First-principles data

Q: What does PBEsol+DMFT give for monoclinic Ca<sub>4</sub>Cu<sub>2</sub>S<sub>3</sub>O<sub>3</sub> in C2, No. 5 (remark: doubtful: the run may have ended in a false, metastable or unconverged electronic or spin state)?
A: The largest screened d-shell local moment in the paramagnetic phase is 0.006 μB, the largest instantaneous d-electron local moment is 0.362 μB and the mass enhancement m*/m is 1.000.

Task: estimate the r²SCAN result for the (110) surface of TaMn4Al3 in P4/mmm (4.2 Å film).
Answer: largest local magnetic moment (spin contribution) 3.857 μB

Task: estimate the optPBE-vdW result for a neutral Pd vacancy (VPd) (site 2 of 2) in tetragonal ZrPd<sub>6</sub>Zn in P4/mmm, No. 123 (32-atom cell).
Answer: mean density of states in a window of roughly ±0.4 eV centred on E<sub>F</sub> 0.577 states/eV per atom

Q: What does MVS give for a (010)-oriented slab of Nb<sub>3</sub>Mo<sub>2</sub>Ru (about 14 Å thick ({110} on the underlying cubic axes), with Pt for the outermost Ru)?
A: The work function φ is 4.45 eV.

Q: What does r²SCAN give for rhombohedral Y<sub>4</sub>Zn<sub>3</sub>Ga in R-3m, No. 166?
A: The bulk modulus B<sub>0</sub> is 67 GPa.

Q: What does DD-r2SCANH give for eulytine (bismuth orthosilicate)?
A: The computed width of the largest electronic gap close to E<sub>F</sub> is 6.428 eV and the computed E<sub>gap</sub> (HOMO-LUMO) is 6.428 eV.
Experiment gives it an optical gap of 4.35 eV (single crystal, transmission cut-off wavelength).

Task: estimate the r2SCAN+D3(BJ)-ATM result for In substituting for Hg (InHg) in rhombohedral HgGeF<sub>6</sub> in R-3, No. 148 (1 in 4) (remark: doubtful).
Answer: net magnetic moment of the simulation cell (spin only) 0.000 μB and largest local magnetic moment (spin contribution) 0.000 μB

Q: What does r²SCAN give for orthorhombic Ti<sub>3</sub>Ta<sub>2</sub>NbRu<sub>6</sub> in Fmm2, No. 42?
A: The lattice constant a is 6.219 Å, the lattice constant b is 6.220 Å and the cell length c is 18.72 Å.

Q: What does HSE give for the (010) surface of In4GaPAs4 in Cm (6.3 Å film)?
A: The electron affinity χ is 4.36 eV.

Q: What does MACE-MPA-0 (machine-learned potential) give for orthorhombic BiInO<sub>3</sub> (bismuth indate) in Pna2<sub>1</sub>, No. 33?
A: The ΔH<sub>f</sub> is -1.54 eV/atom.

Task: estimate the AM05 result for tetragonal Ga<sub>4</sub>Ge<sub>2</sub>SeS in I-4, No. 82.
Answer: V/N 22.9 Å3/atom

Task: estimate the HSE result for cubic HfSi (hafnium monosilicide) in Fm-3m, No. 225.
Answer: mean density of states in a window of roughly ±0.4 eV centred on E<sub>F</sub> 0.180 states/eV per atom

Task: estimate the GGA-PBEsol result for Ca substituting for Y in YAg2Si2 in I4/mmm (1 in 5).
Answer: mean density of states in a window of roughly ±0.4 eV centred on E<sub>F</sub> 0.239 states/eV per atom

Task: estimate the HSE result for a tetragonal HfPt<sub>8</sub>(100) slab in I4/mmm, No. 139 (8.4 Å film) (remark: doubtful).
Answer: mean density of states in a window of roughly ±0.2 eV centred on E<sub>F</sub> 0.723 states/eV per atom

Task: estimate the LDA result for a tetragonal SrAgTeF(100) slab in P4/nmm, No. 129 (4.3 Å film).
Answer: computed E<sub>g</sub>^dir 1.082 eV

Q: What does HSE give for a trigonal MgYNi<sub>2</sub>Si<sub>2</sub>(10-10) slab in P-3m1, No. 164 (7.0 Å film)?
A: The mean density of states in a window of roughly ±0.2 eV centred on E<sub>F</sub> is 0.355 states/eV per atom.

Task: estimate the GGA-PBEsol result for a neutral Hf-on-Ni antisite in HfPtNi4 in F-43m (24-atom cell, from the pure elements).
Answer: defect formation enthalpy ΔH<sub>f</sub> 0.36 eV

Q: What does r²SCAN give for a sheet of Ga3TeSeS in Cm (1 layer) (remark: doubtful)?
A: The electron affinity χ is 3.57 eV.

Task: estimate the HSE result for tetragonal Ru<sub>2</sub>PtAl<sub>3</sub> in P4/mmm, No. 123.
Answer: computed energy gap 0.00 eV

Q: What does LDA give for a neutral Si vacancy (VSi) (site 1 of 3) in rhombohedral TiSi<sub>5</sub>C<sub>6</sub> in R3, No. 146 (48-atom cell)?
A: The computed E<sub>gap</sub> (HOMO-LUMO) is 0.175 eV.

Q: What does GGA-PBEsol give for monoclinic La<sub>3</sub>Pt<sub>4</sub>Ge<sub>2</sub> in C2/m, No. 12?
A: The lattice constant a is 11.13 Å, the lattice constant b is 4.322 Å, the cell length c is 8.623 Å, the crystallographic density D<sub>x</sub> is 11.22 g/cc, the mean nearest-neighbor separation is 2.680 Å and the interaxial angle β in the conventional cell is 106.8 deg.

Q: What does r2SCAN+D3(BJ) give for Ra substituting for Cs (RaCs) in tetragonal Cs<sub>2</sub>SrCdAs<sub>2</sub> in P-4m2, No. 115 (1 in 8)?
A: The energy of substitution is 0.03 eV.

Task: estimate the GGA-PBEsol result for tetragonal TiTaIr<sub>2</sub> in P4/mmm, No. 123.
Answer: mean density of states in a window of roughly ±0.4 eV centred on E<sub>F</sub> 0.650 states/eV per atom

Task: estimate the HSE result for a monoclinic Ta<sub>4</sub>Nb<sub>2</sub>C<sub>5</sub>(110) slab in C2/m, No. 12 (9.0 Å film).
Answer: work function φ 3.49 eV

Q: What does r2SCAN+D3(BJ) give for a monoclinic ordered GaAs<sub>0.5</sub>Sb<sub>0.5</sub>(100) slab in P2<sub>1</sub>, No. 4 (11.4 Å film)?
A: The mean density of states in a window of roughly ±0.2 eV centred on E<sub>F</sub> is 0.210 states/eV per atom.

Task: estimate the r²SCAN result for Sn substituting for Ge in Sc4GeN3 in P63/mmc (1 in 6).
Answer: mean density of states in a window of roughly ±0.4 eV centred on E<sub>F</sub> 0.188 states/eV per atom

Q: What does HISS give for the (100) surface of W2Al5 in P4/mbm (18.2 Å film)?
A: The computed energy gap is 0.00 eV.

Q: What does LC-ωPBE give for Sn substituting for Se (SnSe) in rock-salt magnesium selenide (1 in 27) (remark: doubtful)?
A: The computed width of the largest electronic gap close to E<sub>F</sub> is 4.880 eV and the computed E<sub>gap</sub> (HOMO-LUMO) is 4.880 eV.
When undoped MgSe (zinc blende, F-43m) is measured, the band gap is 4.05 eV (300 K).

Q: What does LDA (VWN) give for a hexagonal Y<sub>3</sub>IrAu<sub>2</sub>In<sub>3</sub>(10-10) slab in P-62m, No. 189 (13.2 Å film) (remark: doubtful: it includes the strain energy of another functional's geometry)?
A: The surface energy γ is 1.45 J m-2.

Task: estimate the HSE result for Hf substituting for Pu (HfPu) in cubic PuSe (plutonium selenide) in Fm-3m, No. 225 (1 in 16).
Answer: net magnetic moment of the simulation cell (spin only) 82.24 μB and largest local magnetic moment (spin contribution) 5.003 μB

Q: What does HSE give for rhombohedral BaMgZn<sub>2</sub> in R-3m, No. 166?
A: The mean density of states in a window of roughly ±0.4 eV centred on E<sub>F</sub> is 0.610 states/eV per atom, the modulus of rigidity (Hill average) is 10.36 GPa, the Hill-averaged Young's modulus is 27.84 GPa, the C11 is 65.52 GPa, the C12 is 20.64 GPa and the C13 is 12.54 GPa.

Task: estimate the HSE result for the (110) surface plane of orthorhombic GaVO<sub>4</sub> (gallium orthovanadate) in Cmcm, No. 63 (4.6 Å film).
Answer: surface energy γ 0.73 J m-2